Calculated properties

At the DFT-r2SCAN level, CeRbS$_{2}$ (space group R$\bar{3}$m) (remark: without LO-TO splitting) shows a top zone-centre optical mode of 246 cm^-1.
At the DFT-PBEsol level, NbLiO$_{2}$ (space group P6$_{3}$/mmc) shows a mean atomic volume of 9.4 A^3/atom. Experimentally, it has a volume of 9.66 Å³/atom (diffraction).
At the rVV10 level, TiSnO$_{3}$ (space group P2$_{1}$/m) (+2.4% equibiaxial strain in (010)) shows a calculated lowest direct band-gap energy E$_{dir}$ of 2.360 eV.
At the PBEsol+DMFT level, GaNb (space group Cmcm) (-1% equibiaxial strain in (010)) shows a calculated E$_{gap}$ of 0.00 eV.